With DFT (r2SCAN), we obtain for SrLaTiO4 (space group P4/nmm) a maximum atomic magnetic moment μ_max of 0.36 Bohr magnetons, a spontaneous magnetization of 0.00 T, a magnitude of the spin polarization at the Fermi level of 0.0 % and an energy of the lowest non-ferromagnetic order relative to the ferromagnetic state of -7 meV per magnetic atom. With DFT (r2SCAN), we obtain for U2Ti3Si4 (space group P21/c) (remark: the magnetic order is undecided) a maximum atomic magnetic moment μ_max of 2.01 Bohr magnetons, a spontaneous magnetization of 0.04 T, a magnitude of the spin polarization at the Fermi level of 1 % and an energy of the lowest non-ferromagnetic order relative to the ferromagnetic state of -3 meV per magnetic atom. With DFT (r2SCAN), we obtain for RaRu2O6 (space group P-31m) a maximum atomic magnetic moment μ_max of 1.38 Bohr magnetons and a spontaneous magnetization of 0.00 T. With r2SCAN+U, we obtain for Li3MnScO3F2 (space group P3m1) a maximum atomic magnetic moment μ_max of 3.89 Bohr magnetons, a spontaneous magnetization of 0.00 T and an energy of the lowest non-ferromagnetic order relative to the ferromagnetic state of -208 meV per magnetic atom. With DFT-PBE, we obtain for NaLiCoF4 (space group Cmcm) a maximum atomic magnetic moment μ_max of 2.51 Bohr magnetons, a spontaneous magnetization of 0.00 T and an energy of the lowest non-ferromagnetic order relative to the ferromagnetic state of -1 meV per magnetic atom. Calculations on Cr2TeO5 (space group P21/m) with r2SCAN+U yield a maximum atomic magnetic moment μ_max of 2.45 Bohr magnetons, a spontaneous magnetization of 0.00 T and an energy of the lowest non-ferromagnetic order relative to the ferromagnetic state of -25 meV per magnetic atom. Calculations on Ni3FeO4 (space group Cmmm) with r2SCAN+U yield a maximum atomic magnetic moment μ_max of 3.42 Bohr magnetons, a spontaneous magnetization of 0.00 T and an energy of the lowest non-ferromagnetic order relative to the ferromagnetic state of -92 meV per magnetic atom. Calculations on VSbO4 (space group I41md) with r2SCAN+U yield a maximum atomic magnetic moment μ_max of 1.53 Bohr magnetons, a spontaneous magnetization of 0.35 T and an energy of the lowest non-ferromagnetic order relative to the ferromagnetic state of 2.3 meV per magnetic atom. Calculations on UPtAs (space group C2/m) with DFT (r2SCAN) yield a maximum atomic magnetic moment μ_max of 2.58 Bohr magnetons, a spontaneous magnetization of 0.53 T and a magnitude of the spin polarization at the Fermi level of 55 %. Calculations on Mg5Mn2O8 (space group Immm) with PBE+U yield a maximum atomic magnetic moment μ_max of 4.21 Bohr magnetons, a spontaneous magnetization of 0.00 T and an energy of the lowest non-ferromagnetic order relative to the ferromagnetic state of -4 meV per magnetic atom. With DFT (r2SCAN), we obtain for La2CuRuO6 (space group P-1) a maximum atomic magnetic moment μ_max of 1.13 Bohr magnetons and a spontaneous magnetization of 0.19 T. Calculations on CoReCl6 (space group P312) with r2SCAN+U+rVV10 yield a maximum atomic magnetic moment μ_max of 2.66 Bohr magnetons and a spontaneous magnetization of 0.00 T. Calculations on MgNiGeO4 (space group Imma) with r2SCAN+U yield a maximum atomic magnetic moment μ_max of 1.67 Bohr magnetons, a spontaneous magnetization of 0.00 T and an energy of the lowest non-ferromagnetic order relative to the ferromagnetic state of -97.7 meV per magnetic atom. Calculations on EuTcH8 (space group I4mm) with hybrid DFT (HSE06) yield a maximum atomic magnetic moment μ_max of 6.80 Bohr magnetons, a spontaneous magnetization of 0.73 T and an energy of the lowest non-ferromagnetic order relative to the ferromagnetic state of 13 meV per magnetic atom. With r2SCAN+U+rVV10, we obtain for Tl3FeCl5 (space group Cmcm) a maximum atomic magnetic moment μ_max of 3.53 Bohr magnetons, a spontaneous magnetization of 0.00 T and an energy of the lowest non-ferromagnetic order relative to the ferromagnetic state of -6.1 meV per magnetic atom. Calculations on MoCl5 (space group C2/m) with DFT-PBE yield a maximum atomic magnetic moment μ_max of 0.63 Bohr magnetons, a spontaneous magnetization of 0.06 T, a magnitude of the spin polarization at the Fermi level of 100 % and an energy of the lowest non-ferromagnetic order relative to the ferromagnetic state of 0.0 meV per magnetic atom. Calculations on Sr3Fe2ScO8 (space group P4/mmm) with DFT (r2SCAN) yield a maximum atomic magnetic moment μ_max of 3.39 Bohr magnetons, a spontaneous magnetization of 0.00 T, a magnitude of the spin polarization at the Fermi level of 0.0 % and an energy of the lowest non-ferromagnetic order relative to the ferromagnetic state of -15.4 meV per magnetic atom. Calculations on Fe3Br5F2 (space group P2/m) with r2SCAN+U yield a maximum atomic magnetic moment μ_max of 3.98 Bohr magnetons, a spontaneous magnetization of 0.00 T and an energy of the lowest non-ferromagnetic order relative to the ferromagnetic state of -4 meV per magnetic atom. With r2SCAN+U, we obtain for rubidium iron molybdate (space group P-3) a maximum atomic magnetic moment μ_max of 4.05 Bohr magnetons, a spontaneous magnetization of 0.00 T and an energy of the lowest non-ferromagnetic order relative to the ferromagnetic state of -1.8 meV per magnetic atom. Measurements on it find an ordered moment of 3.9 μB (for Fe). Calculations on SrGdAu2Ge2 (space group P-3m1) with DFT (r2SCAN) yield a maximum atomic magnetic moment μ_max of 7.10 Bohr magnetons, a spontaneous magnetization of 0.00 T, a magnitude of the spin polarization at the Fermi level of 0.0 % and an energy of the lowest non-ferromagnetic order relative to the ferromagnetic state of -12 meV per magnetic atom. Calculations on MnNbI4Cl2 (space group C2) with r2SCAN+U+rVV10 (remark: the magnetic order is undecided) yield a maximum atomic magnetic moment μ_max of 4.52 Bohr magnetons, a spontaneous magnetization of 0.17 T and an energy of the lowest non-ferromagnetic order relative to the ferromagnetic state of -2 meV per magnetic atom. Calculations on UCuSn (space group P63mc) with DFT (r2SCAN) yield a maximum atomic magnetic moment μ_max of 2.60 Bohr magnetons, a spontaneous magnetization of 0.00 T, a magnitude of the spin polarization at the Fermi level of 0.0 % and an energy of the lowest non-ferromagnetic order relative to the ferromagnetic state of -16 meV per magnetic atom. Calculations on U2O3Cl4 (space group C2/m) with r2SCAN+rVV10 yield a maximum atomic magnetic moment μ_max of 0.89 Bohr magnetons, a spontaneous magnetization of 0.00 T and an energy of the lowest non-ferromagnetic order relative to the ferromagnetic state of -12 meV per magnetic atom. With DFT (r2SCAN), we obtain for VWC2 (space group P3m1) (remark: the magnetic order is undecided) a maximum atomic magnetic moment μ_max of 0.40 Bohr magnetons, a spontaneous magnetization of 0.06 T, a magnitude of the spin polarization at the Fermi level of 37 % and an energy of the lowest non-ferromagnetic order relative to the ferromagnetic state of 0.0 meV per magnetic atom.